Calculated properties

formula; space group; method; volume [Å³/atom]; experimental value
Ca3SiN; Pm-3m; PET-OMat-S (machine-learned potential); 22.2; -
lanthanum ditelluride (LaTe2); Pma2; PBEsol; 30.8; LaTe2 (P4/nmm): volume 31.74 Å³/atom (diffraction)
PbBr2; Cmce; LDA; 33.6; PbBr2 (Pnma): volume 30.34 Å³/atom (diffraction)
Cs2Pd3Se4; Fmmm; r2SCAN; 29.6; -
In4TeSeS2; Pm; rev-vdW-DF2; 29.9; -
KAgIn2Se4; I-4; MACE-MPA-0 (machine-learned potential); 32.0; -
GaAlO3; Cm; PBEsol; 10.0; -
AlI3O9; P63; r²SCAN+D3(BJ)-ATM; 14.0; -
γ-CuBr; F-43m; PBEsol; 21.8; volume 23.03 Å³/atom (diffraction)
SnSi2HfO8; Pmmm; PBEsol; 10.1; -
TiZr2N3; P-3m1; PBE; 11.3; -
ZnI2O6; P3; PBE+D3(BJ); 14.3; -
ZrTaW2Si8; C222; PET-MAD-S 1.6 (machine-learned potential); 14.2; -
CoAgAl2; P4/mmm; PET-OMat-S (machine-learned potential); 14.1; -
NaYBi; I4/mmm; PBEsol; 31.6; -
O3-potassium chromium disulfide; -; r2SCAN; 20.4; volume 19.99 Å³/atom (diffraction)
ordered InP0.5Sb0.5; P-4m2; PBE+D3(BJ); 30.3; -
Ti2N2ClBr; R3m; PBE+D3(BJ); 15.3; -
niobium(IV) sulfide (NbS2); R-3m; LDA; 18.5; -
AlNi; C2/m; SevenNet-0 (machine-learned potential); 13.0; AlNi (Pm-3m): volume 11.96 Å³/atom (diffraction)
TiO2-II; Pbcn; r2SCAN; 10.2; TiO2 (P42/mnm): volume 10.38 Å³/atom (diffraction)
chalcopyrite silver thioaluminate; -; SevenNet-l3i5+D3(BJ) (machine-learned potential); 20.9; volume 20.80 Å³/atom (diffraction)
Sn3Ge3P8; P-6; MACE-MPA-0 (machine-learned potential); 27.6; -
SnC3Si12; P3m1; PBE; 17.2; -